At the r2SCAN meta-GGA level, AlIn2As2Sb in I-4m2, tetragonal (at 3 GPa) shows a volume of 27 Å³ per atom. According to HSE06 hybrid DFT, GaAlZn3CdNa2Se8 in P1, triclinic has a mean electron effective mass of 0.17 electron masses. At the GGA-PBEsol level, Hg2CdSe2Te in Imm2, orthorhombic shows a lowest optical phonon at the zone centre (negative if imaginary) of 22.46 cm⁻¹. According to r2SCAN+rVV10, PdCo8 intermetallic in I4/mmm, tetragonal (+3% biaxial strain in the (001) plane, other dimensions held) has a net magnetic moment of 1.7 μB per atom. At the HSE06 hybrid DFT level, the rubidium barium antimonide RbBaSb in P4/nmm, tetragonal shows a calculated band gap of 1.5 eV. At the DFT-LDA level, Mo2RuNi intermetallic in P4/mmm, tetragonal shows a volume of 13 Å³ per atom. According to SCAN+rVV10, the magnesium zinc selenide MgZnSe2 in Pmn21, orthorhombic has a formation energy of -1.0 eV per atom. According to PET-OMat-S (machine-learned potential), BaSrAlGe in Amm2 has a shear modulus (Hill average) of 17.98 GPa, a Young's modulus (Hill average) of 43.81 GPa, a Poisson's ratio (Hill average) of 0.218, a longitudinal speed of sound in a polycrystal of 3.532 km/s, a transverse speed of sound in a polycrystal of 2.121 km/s and an elastic Debye temperature of 216.2 K. At the GGA-PBEsol level, the iron gallium selenide FeGa2Se4 in P-42m, tetragonal (remark: not the ground state) shows a calculated band gap of 0.0 eV. According to DFT-LDA, the beryllium zinc selenide BeZnSe2 in P-4m2, tetragonal has a formation energy of -0.7 eV per atom. According to GGA-PBEsol, the indium aluminum antimonide InAl3Sb4 in I-42m, tetragonal has a lowest optical phonon at the zone centre (negative if imaginary) of 52.17 cm⁻¹. At the MACE-MPA-0 (machine-learned potential) level, YHfAl intermetallic in P4/nmm, tetragonal (remark: without LO-TO splitting) shows a highest zone-center phonon frequency of 247 cm⁻¹. According to PET-OMat-S (machine-learned potential), InBa2O3Br in P4/nmm, tetragonal has a volume of 21 Å³ per atom. At the HSE06 hybrid DFT level, BaSr2NiO4 in C2/c shows a lowest optical phonon at the zone centre (negative if imaginary) of -581.5 cm⁻¹. At the MACE-MPA-0 (machine-learned potential) level, IrIn2 intermetallic in C2/m, monoclinic (remark: without LO-TO splitting) shows a highest zone-center phonon frequency of 168 cm⁻¹. According to r2SCAN meta-GGA, NbAg3SeTe3 in R3m, rhombohedral has a volume of 27 Å³ per atom. At the DD-r2SCANH level, beta-platinic oxide in Pnnm, orthorhombic (-4.5% uniaxial strain along [001], other dimensions held) shows a calculated band gap of 1.7 eV. In the lab, PtO2 (P-3m1) shows a band gap of 1.3 eV (film, optical). According to r2SCAN meta-GGA, L21 InCu2Gd has a density of states within about 0.2 eV of the Fermi level of 0.334 states/eV per atom, a mean Fermi velocity of 6.799 10⁵ m/s, a spin polarisation near the Fermi level of -21.75 % and a largest spin moment on one atom of 7.105 μB. At the DFT-LDA level, barium fluorotitanate in Cmme, orthorhombic (remark: doubtful: it includes the strain energy of another functional's geometry) shows a formation energy of -3.8 eV per atom. According to r2SCAN meta-GGA, Li4Cs2Br5Cl in I-42m, tetragonal (+3.6% shear strain between [100] and [001]) (remark: without LO-TO splitting) has a highest zone-center phonon frequency of 375 cm⁻¹. At the r2SCAN meta-GGA level, B4P3Sb in Amm2, orthorhombic (+0.75% uniaxial strain along [100]) shows a longest distance from B to its first shell of neighbours of 2.190 Å and a mean transverse strain of -0.091 %. At the PET-OMAD-S (machine-learned potential) level, Ca4GeTe5 in I4/mmm, tetragonal shows a shear modulus (Hill average) of 25.61 GPa, a Young's modulus (Hill average) of 63.20 GPa, an elastic constant C11 of 73.35 GPa, an elastic constant C12 of 36.72 GPa, an elastic constant C13 of 9.68 GPa and an elastic constant C33 of 97.26 GPa. According to HSE06 hybrid DFT, TiAl2 intermetallic in Cmmm, orthorhombic has a volume of 16 Å³ per atom. Experiment gives it a volume of 16.09 Å³/atom (diffraction). According to r2SCAN meta-GGA, Ba2WAlO6 in Fm-3m has a density of states within about 0.4 eV of the Fermi level of 0.466 states/eV per atom. At the r2SCAN-L level, the hafnium zirconium gallium antimonide HfZr3Ga4Sb4 in I4mm, tetragonal shows a calculated band gap of 0.0 eV. According to r2SCAN meta-GGA, RuPt2Zn intermetallic in P4/mmm, tetragonal has a resistivity times mean free path, ρλ (in the basal plane) of 7.818 10⁻¹⁶ Ω m² and a resistivity times mean free path, ρλ (along c) of 7.061 10⁻¹⁶ Ω m². According to GGA-PBEsol, the magnesium mercury telluride MgHgTe2 in P-4m2, tetragonal (remark: without LO-TO splitting) has a highest zone-center phonon frequency of 249 cm⁻¹. According to r2SCAN meta-GGA, BeCd3S2Se2 in R3m (-0.5% biaxial strain in the (10-10) plane) has an energy relative to the unstrained cell of 0.337 meV/atom and a mean in-plane stress, positive in tension of -0.451 GPa. At the GGA-PBEsol level, BaPtCd3 intermetallic in I4mm, tetragonal (remark: without LO-TO splitting) shows a highest zone-center phonon frequency of 147 cm⁻¹. At the r2SCAN+D3(BJ) level, magnesium orthogermanate in P-3m1, trigonal shows a formation energy of -2.5 eV per atom. According to GGA-PBEsol, the strontium calcium ruthenium phosphide SrCa3Ru4P4 in I4mm, tetragonal has a volume of 21 Å³ per atom. According to r2SCAN meta-GGA, TaNb2Mo2Rh intermetallic in I4mm, tetragonal (at 16 GPa) (remark: without LO-TO splitting) has a highest zone-center phonon frequency of 285 cm⁻¹.